Calculated properties

Y2Pd2O7 [Fd-3m, #227], (1 1 0) face
functional: r2SCAN meta-GGA
IP: 3.76 eV

AlWO4 [C2/m, #12], temperature: 300
functional: HSE06 hybrid DFT
BTE-calculated κ_latt in the direction of easiest heat flow at 300 K (DFT-HSE06): 47.20 W/m·K
isotropic average of κl at 300 K in the absence of isotopic disorder (HSE06 Boltzmann transport calculation): 33.76 W/m·K
relative weight of the four-phonon channel in the scattering of phonons that carry heat, from HSE06-based Boltzmann transport at 300 K: 2.5 %
thermal-conductivity-weighted median phonon mean free path at 300 K from HSE06 BTE calculations: 74.6 nm
BTE-calculated a-axis lattice thermal conductivity κL at T = 300 K at the HSE06 level: 25.54 W/m·K
phononic thermal conductivity κph parallel to the crystallographic b axis at 300 K from the BTE at the HSE06 level: 47.20 W/m·K

AlV(BO3)2 [R-3]
functional: r2SCAN+U
remark: the magnetic order is undecided
magnetic moment per atom: 0.20 μB/atom

V2Ni2Ga2Ge7 [Imm2, #44], temperature: 300
functional: r2SCAN meta-GGA
average LTC at 300 K excluding isotope scattering, from r2SCAN Boltzmann transport calculations: 11.32 W/m·K
four-phonon scattering fraction for heat-carrying modes at 300 K from the Boltzmann transport equation with r2SCAN: 4.4 %
mean free path above which phonons carry half of the heat at 300 K (Boltzmann transport, r²SCAN): 121.6 nm
κL(isotopically pure)/κL(natural) − 1 (r2SCAN, 300 K): 5.8 %

ZnMoN2 [P63mc, #186]
functional: r2SCAN+rVV10
elastic shear modulus: 125 GPa
modulus of elasticity: 323 GPa

Ga7N6 [P3m1], (0001) surface
functional: r2SCAN meta-GGA
E_surf: 1.11 J/m²

Cd3Sb2O8 [I41/a, #88]
functional: HSE06 hybrid DFT
calculated band gap: 2.26 eV

BaHgGeSe4 [Ama2, #40]
functional: r2SCAN+rVV10
calculated density: 5.77 g/cm3
energy above the lowest-energy combination of other phases: -9 meV/atom
atomisation energy per atom: 3.50 eV per atom
measured: density 5.812 g/cm³ (orthorhombic, 153 K, X-ray density)

HfV2O7 [R-3, #148]
functional: r2SCAN+U+rVV10
elastic shear modulus: 29 GPa
modulus of elasticity: 56 GPa
measured: HfV2O7 (Pa-3): Young's modulus 73 GPa (film, nanoindentation)

TlGdTi2O6 [Pmn21, #31]
functional: HSE06, on the structure from r2SCAN, of the electrons alone, at long wavelengths
HSE06 birefringence: 0.062
index of refraction calculated with HSE06: 2.463

Ac2O3 [C2/m, #12], temperature: 300
functional: r2SCAN meta-GGA
r2SCAN BTE lattice thermal conductivity along c at 300 K: 1.42 W/m·K

BAsO3 [Pna21, #33], gap: HSE06, wavelength: 355, thickness: 500
functional: r2SCAN with independent particles and HSE06's gap, where absorption reaches 1 per μm
remark: by direct transitions alone, 0.03 eV above the indirect gap
absorption onset (α = 1 μm⁻¹): 6.33 eV